Computed values

When tetragonal MgLa₂Y in P4mm, No. 99 is calculated with DFT (LDA), the density of states within about 0.2 eV of the Fermi level is 1.199 states/eV per atom and the mean Fermi velocity is 2.909 10⁵ m/s.
When FeB-type TiSi in Pnma (+0.5% biaxial strain in the (001) plane) is calculated with WC, the density of states within about 0.2 eV of the Fermi level is 0.311 states/eV per atom.
We ran DFT (LDA) on NiGe in P4/nmm (-3% biaxial strain in the (110) plane) and found that its density of states within about 0.2 eV of the Fermi level is 0.339 states/eV per atom and its mean Fermi velocity is 5.470 10⁵ m/s.
We ran DFT-HSE06 on hexagonal ScTe in P6̄m2, No. 187 and found that its density of states within about 0.2 eV of the Fermi level is 1.030 states/eV per atom and its mean Fermi velocity is 3.442 10⁵ m/s.
When tetragonal Sc₂ZrAg₃ in P4/mmm, No. 123 is calculated with DFT-HSE06, the density of states within about 0.2 eV of the Fermi level is 0.710 states/eV per atom.
When tetragonal Fe₂CrCSn in P4/mmm, No. 123 (uniaxial [001] strain of +3%, laterally clamped) is calculated with DFT-HSE06, the density of states within about 0.2 eV of the Fermi level is 0.273 states/eV per atom, the spin polarisation near the Fermi level is 19.00 % and the largest spin moment on one atom is 3.352 μB.
We ran HSE12s on rhombohedral PtCu₃ in R3̄m, No. 166 (keeping the PtNi₃ lattice) and found that its density of states within about 0.2 eV of the Fermi level is 0.245 states/eV per atom and its mean Fermi velocity is 11.78 10⁵ m/s.
When tetragonal MgPtPd₂ in P4/mmm, No. 123 (-2% biaxial strain parallel to (001)) is calculated with optPBE-vdW, the density of states within about 0.2 eV of the Fermi level is 1.021 states/eV per atom, the mean Fermi velocity is 3.671 10⁵ m/s and the mean in-plane stress, positive in tension is -2.739 GPa.
When trigonal ZrTi₂Te₆ in P3̄1m, No. 162 is calculated with HSE06+D3(BJ), the density of states within about 0.2 eV of the Fermi level is 0.285 states/eV per atom.
We ran DFT (LDA) on trigonal Rh₃CoGa₂ in P3̄m1, No. 164 and found that its density of states within about 0.2 eV of the Fermi level is 1.234 states/eV per atom, its spin polarisation near the Fermi level is -77.72 % and its largest spin moment on one atom is 1.781 μB.
When cubic Cu₆SnSb in Fm3̄m, No. 225 is calculated with DFT-HSE06, the density of states within about 0.2 eV of the Fermi level is 0.284 states/eV per atom.
When hexagonal MoAu₃ in P6₃/mmc, No. 194 is calculated with rMS-RPBEl, the density of states within about 0.2 eV of the Fermi level is 0.972 states/eV per atom.
We ran optB88-vdW on L11 PtPd in R3̄m, No. 166 and found that its density of states within about 0.2 eV of the Fermi level is 2.010 states/eV per atom and its mean Fermi velocity is 3.289 10⁵ m/s.
When tetragonal CSi₂ in I4₁/amd, No. 141 is calculated with DFT-HSE06, the density of states within about 0.2 eV of the Fermi level is 0.078 states/eV per atom.
When orthorhombic TaNbGe in Fmmm, No. 69 (-1% uniaxial deformation along [001]) is calculated with DFT-r2SCAN, the density of states within about 0.2 eV of the Fermi level is 0.590 states/eV per atom, the energy relative to the unstrained cell is 1.379 meV/atom and the uniaxial stress, positive in tension is -2.707 GPa.
We ran optB88-vdW on orthorhombic ordered Sn₀.₅Ge₀.₂₅Si₀.₂₅ in Pmm2, No. 25 (at 0.5 GPa) and found that its density of states within about 0.2 eV of the Fermi level is 0.065 states/eV per atom.
We ran r2SCAN-L on tetragonal VPd₂Zn in P4/mmm, No. 123 and found that its density of states within about 0.2 eV of the Fermi level is 0.641 states/eV per atom and its mean Fermi velocity is 3.923 10⁵ m/s.
When LaRu2Al2B in P4/mmm is calculated with SCAN, the density of states within about 0.2 eV of the Fermi level is 0.334 states/eV per atom.
We ran SCAN on orthorhombic ScPdIn in Cmcm, No. 63 and found that its density of states within about 0.2 eV of the Fermi level is 0.448 states/eV per atom.
When tetragonal CrO in P4₂/mmc, No. 131 is calculated with MS-B86bl (remark: not the ground state), the density of states within about 0.2 eV of the Fermi level is 0.282 states/eV per atom, the mean Fermi velocity is 4.694 10⁵ m/s, the spin polarisation near the Fermi level is -36.30 % and the largest spin moment on one atom is 3.207 μB.
We ran DFT-PBEsol on tetragonal InAl₄N₂As₃ in I4̄m2, No. 119 and found that its density of states within about 0.2 eV of the Fermi level is 0.128 states/eV per atom.
When rhombohedral ReB₂ in R3̄m, No. 166 (-0.8% biaxial strain parallel to (101̄0)) is calculated with DFT-PBEsol, the density of states within about 0.2 eV of the Fermi level is 0.271 states/eV per atom, the energy relative to the unstrained cell is 2.625 meV/atom and the mean in-plane stress, positive in tension is -6.027 GPa.
We ran LAK on orthorhombic Y₂HfIn₂ in Immm, No. 71 and found that its density of states within about 0.2 eV of the Fermi level is 1.035 states/eV per atom.
When Zr2VTiSi4 in Pm is calculated with SCAN, the density of states within about 0.2 eV of the Fermi level is 0.462 states/eV per atom.
We ran DFT-HSE06 on WRuIrCu in Pmmm and found that its density of states within about 0.2 eV of the Fermi level is 0.295 states/eV per atom, its mean Fermi velocity is 4.914 10⁵ m/s, its shear modulus (Hill average) is 118.0 GPa, its Young's modulus (Hill average) is 313.4 GPa, its Poisson's ratio (Hill average) is 0.328 and its longitudinal speed of sound in a polycrystal is 5.309 km/s.
When hcp Ni in P63/mmc is calculated with r2SCAN+SOC, the density of states within about 0.2 eV of the Fermi level is 1.502 states/eV per atom, the largest spin moment on one atom is 0.695 μB and the largest orbital moment on one atom, in size is 0.049 μB. When Ni (Fm-3m) is measured, the ordered moment is 0.6 μB (for Ni, reduced to saturation at 0 K).
We ran r2SCAN+SOC on monoclinic ordered Ge₀.₅Si₁.₅C₃ in Cm, No. 8 (at 10 GPa) and found that its density of states within about 0.2 eV of the Fermi level is 0.139 states/eV per atom.
We ran DFT (LDA) on rhombohedral Y₂PdTe in R3̄m, No. 166 and found that its density of states within about 0.2 eV of the Fermi level is 0.651 states/eV per atom and its mean Fermi velocity is 3.259 10⁵ m/s.
We ran DFT-PBEsol on tetragonal Hf₅In in P4/mmm, No. 123 (keeping the Nb₅In lattice) and found that its density of states within about 0.2 eV of the Fermi level is 1.224 states/eV per atom, its Drude plasma energy (mean over directions) is 4.523 eV, its Drude plasma energy (in the basal plane) is 5.223 eV, its Drude plasma energy (along c) is 2.608 eV, its resistivity times mean free path, ρλ (mean over directions) is 8.768 10⁻¹⁶ Ω m² and its resistivity times mean free path, ρλ (in the basal plane) is 6.689 10⁻¹⁶ Ω m².
We ran revTPSS on monoclinic CdAu₂Sn in Pm, No. 6 and found that its density of states within about 0.2 eV of the Fermi level is 0.333 states/eV per atom and its mean Fermi velocity is 9.343 10⁵ m/s.
We ran DFT-PBEsol on WC-type ZrS in P-6m2 (+1% biaxial strain in the (10-10) plane) and found that its density of states within about 0.2 eV of the Fermi level is 0.113 states/eV per atom, its energy relative to the unstrained cell is 2.903 meV/atom and its mean in-plane stress, positive in tension is 2.756 GPa.
When monoclinic Y₂CoAl₃ in Cm, No. 8 is calculated with DFT (LDA), the density of states within about 0.2 eV of the Fermi level is 0.816 states/eV per atom.